- Pb2GeSiTe8 (C2/m): r²SCAN+rVV10 E_f 0.10 eV atom⁻¹
- AuCuIn2 (Amm2, no. 38): DFT-LDA (remark: doubtful: it includes the strain energy of another functional's geometry) E_f -0.04 eV atom⁻¹
- Zn2Sn2S3Se (Cm): r2SCAN meta-GGA E_f -0.61 eV atom⁻¹
- AlTaTi2 (Fm-3m, no. 225): RPA@r²SCAN E_f -0.17 eV atom⁻¹
- Rb2Pt3Se4 (Fmmm): HSE06 hybrid DFT E_f -0.87 eV atom⁻¹
- AgGaGe5 (P4/mmm, no. 123): DFT (PBEsol) E_f 0.23 eV atom⁻¹
- Al2As3In2Sb (Cm, no. 8): SCAN+rVV10 E_f -0.35 eV atom⁻¹
- Ga2N5Sc2Y (R-3m, no. 166): PET-OMAD-S (machine-learned potential) E_f -1.22 eV atom⁻¹
- F6KRhSr (P312, no. 149): r²SCAN+SOC E_f -2.87 eV atom⁻¹
- Ag3As2Na3 (R-3m, no. 166): MS1 E_f -0.33 eV atom⁻¹
- AuCu (Pmma, no. 51): r²SCAN+D3(BJ)-ATM E_f -0.04 eV atom⁻¹; vs expt.: AuCu (P4/mmm): formation enthalpy -18 kJ/mol (320 K)
- O8ScTa2Y (P2, no. 3): r2SCAN meta-GGA E_f -3.51 eV atom⁻¹
- PSbTi2 (P6_3/mmc, no. 194): HSE06 hybrid DFT E_f -1.03 eV atom⁻¹
- SrAl2S4 (I422): MACE-MPA-0+D3(BJ) (machine-learned potential) E_f -1.56 eV atom⁻¹
- Hg2S4SeZn3 (R3m, no. 160): r²SCAN+D4 E_f -0.66 eV atom⁻¹
- Al3PAs2 (I-4m2): PBEsol+D3(BJ) E_f -0.40 eV atom⁻¹
- Al3As2Sb (Imm2): r2SCAN meta-GGA E_f -0.49 eV atom⁻¹
- CdMgO3Zn (P1, no. 1): DFT-LDA E_f -1.81 eV atom⁻¹
- CuRuScZr (F-43m, no. 216): HSE06 hybrid DFT (remark: doubtful: it includes the strain energy of another functional's geometry) E_f -0.51 eV atom⁻¹
- HfI6Na2 (R-3, no. 148): PET-OMat-S+D3(BJ) (machine-learned potential) E_f -1.38 eV atom⁻¹
- ScAl2F9 (P-3m1): DFT-LDA E_f -3.90 eV atom⁻¹
- Mn3Sn (P4mm, no. 99): DFT (PBEsol) E_f 0.15 eV atom⁻¹
- Mn2Ni3RhSc2 (Fmmm, no. 69): SevenNet-0 (machine-learned potential) (remark: doubtful: it relaxed to a cell whose proportions differ from the given one's by over 8%) E_f -0.41 eV atom⁻¹
- Fe4Ga3 (I4/mmm): r2SCAN meta-GGA E_f -0.05 eV atom⁻¹